DFT results

compound, symmetry, system, method, remark, result, experiment
L12 PtFe3, -, -, LAK, -, electronic density of states near the Fermi level (within about 0.2 eV) 0.897 states/eV per atom; average vF 2.927 10⁵ m/s; spin polarization P close to the Fermi level -75.61 %; max. atomic spin moment ms 3.139 Bohr magnetons, "ordered moment = 2.7 μB (Cu3Au type, for Fe, 4.2 K, atomically ordered)"
Hg4ZnS2Se3, Imm2, -, Stillinger-Weber (force field), -, mean atomic volume 25.8 Å³/atom, -
HfWTi2O8, C222, +3% biaxial strain in the (001) plane, DFT-PBEsol, -, lattice constant a 5.684 Å; cell length b 10.03 Å; cell length c 5.308 Å; D_calc 6.428 g/cm³; average nearest-neighbor distance 1.969 Å; distance from titanium to the closest atom in its first coordination shell 1.961 Å, -
Mg4H7F, Amm2, -1.5% uniaxial strain along [010], DFT-PBEsol, -, lattice constant a 6.050 Å; cell length b 6.236 Å; cell length c 6.392 Å; D_calc 1.698 g/cm³; average nearest-neighbor distance 1.918 Å; distance from hydrogen to the closest atom in its first coordination shell 1.903 Å, -
ScAlN2, R3m, -, PET-MAD-S 1.6 (machine-learned potential), -, mean atomic volume 12.4 Å³/atom, -
Ga3AlN3Sb, Pmm2, -, HSEsol, -, theoretical VBM–CBM gap 0.00 eV, -
ScIn4AlN6, Cm, -, DFT-PBE, -, mean atomic volume 14.8 Å³/atom, -
TaPtS2Se2, P-3m1, -0.5% biaxial strain in the (0001) plane, MS2, -, electronic density of states near the Fermi level (within about 0.2 eV) 0.313 states/eV per atom, -
GaInAsBi, P3m1, +1% biaxial strain in the (11-20) plane, PET-OMat-S (machine-learned potential), -, mean atomic volume 32.1 Å³/atom, -
InGa2P2Sb, P3m1, -, PBE+D3, -, mean atomic volume 25.4 Å³/atom, -
hafnium titanate, I-4m2, +2.25% shear strain between [110] and [001], DFT-PBE, "doubtful: the cells may differ in a second way, such as a distortion that only some of them made, so their differences needn't come from the stated change", average nearest-neighbor distance 1.949 Å; distance from oxygen to the closest atom in its first coordination shell 1.893 Å, -
Si8C3Ge5, Cm, -, PBE+D3(BJ), -, electronic density of states near the Fermi level (within about 0.4 eV) 0.149 states/eV per atom, -
Ta3SbS10, P4mm, -, DFT-PBEsol, -, electronic density of states near the Fermi level (within about 0.4 eV) 0.292 states/eV per atom, -
Na3NbO8, I-42m, -1% biaxial strain in the (001) plane, DFT-PBE, doubtful, mh* (harmonic average over directions) 5.760 m_0, -
η-Cu2In, -, -, DFT-PBE, -, mean atomic volume 15.5 Å³/atom, -
forsterite (magnesium orthosilicate), -, +0.8% uniaxial strain along [100], DFT-PBEsol, -, mean atomic volume 10.4 Å³/atom, "unstrained Mg2SiO4 (Pnma): volume = 10.31 Å³/atom (77 K, diffraction)"
In5AlN6, R3, "-3.6% biaxial strain in the (0001) plane, other dimensions held", HSE06@PBE, -, theoretical VBM–CBM gap 1.27 eV, -
diamond-cubic Ge, Fd-3m, -, r2SCAN+rVV10, without LO-TO splitting, ω_max(Γ) 302 cm⁻¹, "highest zone-centre phonon = 300.5 cm⁻¹ (diamond cubic, 300 K, micro-Raman spectroscopy)"
HgMgSeTe, R3m, -, SevenNet-l3i5+D3(BJ) (machine-learned potential), -, second-order elastic constant C44 10.36 GPa; Poisson's ratio (Voigt–Reuss–Hill average) 0.372; polycrystalline longitudinal sound velocity 3.146 km s⁻¹; isotropic aggregate VS 1.421 km s⁻¹; elastic-constant Debye temperature TD 151.8 K, -
wurtzite-derived zinc silicon nitride, -, +1.5% uniaxial strain along [100], DFT-r2SCAN, -, CBM effective mass 0.34 m_0, -
HfZrTi2NbN5, Imm2, +2% uniaxial strain along [010], vdW-DF-cx, -, electronic density of states near the Fermi level (within about 0.2 eV) 0.411 states/eV per atom, -
Sc2GaAlN4, Cm, -4.5% biaxial strain in the (001) plane, r2SCAN+rVV10, -, theoretical VBM–CBM gap 1.67 eV, -
C14 NbMn2, -, -1.5% uniaxial strain along [11-20], MACE-MPA-0 (machine-learned potential), -, strain energy per atom 1.539 meV per atom; axial stress under uniaxial loading (tensile positive) -2.519 GPa, -
GeBi3SbSe7, P3m1, -, r2SCAN+rVV10, -, CBM effective mass 0.17 m_0, -